DFT results

Within DFT (r2SCAN), Sr2ScRuO6 in C2/m is found to have an enthalpy of formation of -2.77 eV/atom. Within Meep, on r²SCAN+rVV10, Sn3Te2Se in P-3m1 is found to have a wire-grid polarizer extinction ratio at 193 nm of 14.0 dB and a wire-grid polarizer transmittance at 193 nm of 25 %. Within r²SCAN+U, Fe2Ti2O7 in C2/m is found to have an enthalpy of formation of -2.48 eV/atom. Lu2HgO4 in #164 was studied in DFT (r2SCAN), where its B_0 equals 131 GPa. MgZn3S4 in P-43m was studied in a calculation of effective masses (r²SCAN on HSE06's structure, without spin-orbit coupling), where its VB1–VB2 splitting at the VBM equals 0.00 eV. Within Boltzmann equation in r²SCAN, chalcopyrite MgSnAs2 is found to have a relative coherence contribution to the lattice thermal conductivity at 300 K (BTE, r2SCAN) of 0.81 %, an anisotropy factor κ_lat(max)/κ_lat(min) at T = 300 K from the BTE with the r2SCAN meta-GGA of 1.06, a lattice thermal conductivity along the least conductive direction at 300 K (BTE, r2SCAN) of 13.70 W/mK, a mean ratio of phonon line width to phonon frequency at 300 K (DFT-BTE, r2SCAN) of 0.70 % and a r2SCAN direction-averaged lattice thermal conductivity κ_L at 300 K of 14.0 W/mK. Sr4SnO6 in R-3c was studied in Boltzmann equation in r²SCAN, where its relative coherence contribution to the lattice thermal conductivity at 300 K (BTE, r2SCAN) equals 12.47 %, its anisotropy factor κ_lat(max)/κ_lat(min) at T = 300 K from the BTE with the r2SCAN meta-GGA equals 1.56, its smallest principal value of the lattice thermal conductivity tensor at 300 K calculated with the r²SCAN functional equals 3.02 W/mK, its mean ratio of phonon line width to phonon frequency at 300 K (DFT-BTE, r2SCAN) equals 2.38 % and its average κ_L at 300 K (BTE, r2SCAN) equals 3.58 W/mK. SrCuScS3 in #63 was studied in hybrid DFT (HSE06), where its computed energy band gap equals 1.89 eV. Experiment gives it a band gap of 2.24 eV (powder, diffuse reflectance). TiMo in Pm-3m was studied in DFT (r2SCAN), where its magnetic moment equals 0.00 μB/atom. Within HSE06+D3, In2SbAs in I-42d is found to have a computed direct gap E_g^dir of 0.54 eV, a computed E_g^SOC of 0.35 eV, a density ρ of 5.86 g/cm³ and a ΔE vs. competing phases of 11 meV atom⁻¹. Experimentally, InAs0.50Sb0.50 (alloy, zinc blende, F-43m) has a band gap of 0.11 eV (film, 5 K, magneto-infrared transmission). Zn4OS3 in P-43m was studied in hybrid DFT (HSE06), where its computed energy band gap equals 2.24 eV. Pb15TiO17 in #25 was studied in DD-RSH-CAM with spin-orbit coupling, where its computed energy band gap equals 2.55 eV. MnIr2 in Immm was studied in DFT (r2SCAN), where its maximum on-site magnetic moment equals 3.34 μB, its magnetization equals 0.00 T, its magnitude of the spin polarisation P at the Fermi energy equals 0.00 % and its energy of the lowest non-ferromagnetic order relative to the ferromagnetic state equals -174 meV per magnetic atom. Within r²SCAN+rVV10, SmInS3 in Pnma is found to have an enthalpy of formation of -1.56 eV/atom. spinel cobalt rhodite was studied in r²SCAN+U, where its magnetic moment equals 0.00 μB/atom. GdCuS2 in P21/c was studied in an independent-particle absorption spectrum (r²SCAN, shifted to HSE06's gap), where its computed absorption onset relative to the band gap equals 0.05 eV, its birefringence at a wavelength of 589 nm equals 0.185 and its refractive index at 589 nm equals 3.17. NdBi2O4Cl in #123 was studied in r²SCAN+rVV10 (remark: 4f levels left out), where its computed energy band gap equals 1.66 eV. Bi3InS6 in R3m was studied in AMSET without the carriers' screening of phonons (r²SCAN's bands fitted to HSE06's, with spin-orbit coupling), where its AMSET-calculated electron mobility μ_e at 600 K equals 33 cm2/V·s, its peak n-type thermoelectric power factor S²σ at 600 K from AMSET equals 3.0 μW/(cm K²), its Seebeck coefficient calculated with AMSET at 600 K and an electron concentration of 10¹⁹ cm⁻³ equals -231 μV K⁻¹, its peak dimensionless figure of merit for electron carriers at 600 K with an assumed phonon thermal conductivity κ_ph equals 0.16, its AMSET-calculated n-type mobility at 600 K along the axis with the second-highest mobility equals 48 cm2/V·s and its 1/τ_POP (electrons, pure crystal, 600 K) equals 145.4 per ps. CaPb3Te4 in #65 was studied in r²SCAN+rVV10, where its density ρ equals 7.20 g/cm³, its ΔE vs. competing phases equals 14 meV atom⁻¹ and its crystal binding energy relative to isolated atoms equals 3.53 eV/atom. Within DFT (r2SCAN), TbMgPd (11-21) in #189 is found to have an E_surf of 1.08 J m-2. γ-tricalcium phosphate was studied in DFT (r2SCAN), where its volume per atom equals 11.4 Å^3/atom. In experiments on it, the volume is 11.42 Å³/atom (diffraction). barium metatantalate (BaTa2O6) in #55 was studied in DFT (r2SCAN), where its Debye velocity v_D equals 3.20 km s⁻¹, its highest acoustic velocity v_max over all propagation directions equals 7.45 km s⁻¹, its min. single-crystal sound speed (all directions) equals 2.00 km s⁻¹, its longitudinal acoustic impedance of the polycrystalline aggregate equals 42.8 MRayl and its minimum lattice thermal conductivity at 300 K (Cahill model) equals 0.97 W/mK. Within DD-r²SCANH with spin-orbit coupling, CaLaGa3OS6 in #4 is found to have a computed energy band gap of 4.41 eV. Within hybrid DFT (HSE06), ZrSnO4 in #65 (remark: with a line 96% as strong at 470 cm⁻¹) is found to have a HSE06 main Raman peak position in the region above 50 cm⁻¹ of 602 cm⁻¹. InSbS3 in #11 was studied in r²SCAN+rVV10, where its r2SCAN Boltzmann-transport lattice thermal conductivity κ_l along the best-conducting direction at 300 K equals 1.67 W/mK. NaLa3Te4 in #139 was studied in DFT (r2SCAN), where its density ρ equals 5.78 g/cm³, its ΔE vs. competing phases equals -3 meV atom⁻¹ and its N(E_F) equals 0.47 per eV per atom. Within Meep, on r²SCAN, Sc4SbTe3 in P63/mmc is found to have a wire-grid polarizer extinction ratio at 365 nm of 20.5 dB and a wire-grid polarizer transmittance at 365 nm of 68 %. chalcopyrite silver aluminum selenide was studied in HISS, where its band gap calculated with HISS equals 2.79 eV and its computed HISS minimum direct gap minus fundamental gap equals 0.00 eV. When it is measured, the band gap is 2.55 eV (chalcopyrite). Ga4GeSb2Te in #82 was studied in DFT (r2SCAN), where its density ρ equals 5.42 g/cm³, its ΔE vs. competing phases equals 5 meV atom⁻¹ and its crystal binding energy relative to isolated atoms equals 3.06 eV/atom. Nd3AlSe6 in #36 was studied in r²SCAN+rVV10, where its enthalpy of formation equals -1.91 eV/atom. Within hybrid DFT (HSE06), Sn3Se4 in #55 (temperature: 300) is found to have a proportion of heat-carrying phonon scattering due to 4-phonon interactions at 300 K (Peierls-Boltzmann equation, HSE06 hybrid functional) of 7.2 % and a phonon mean free path at which the normalized cumulative κ_L reaches 0.5 (BTE with HSE06, T = 300 K) of 13.6 nm. Within Boltzmann equation in PET-MAD, on a structure that the potential relaxed and DFT didn't, ordered CdTe0.8S0.2 in #160 (temperature: 300) is found to have an average lattice thermal conductivity at 300 K from the Boltzmann transport equation with a machine-learned potential of 2.84 W/mK, a κ_L along the highest-κ_L direction (BTE, MLIP, 300 K) of 3.07 W/mK, a MLIP-BTE phonon thermal conductivity at 300 K, minimised over all directions of 2.72 W/mK, a κ_L,max/κ_L,min at 300 K (MLIP, BTE) of 1.13, a Tr(κ_L)/3 of the isotope-pure crystal at 300 K from the phonon Boltzmann equation with an ML interatomic potential of 2.86 W/mK and an avg. phonon linewidth/frequency (300 K, BTE, ML potential) of 3.70 %.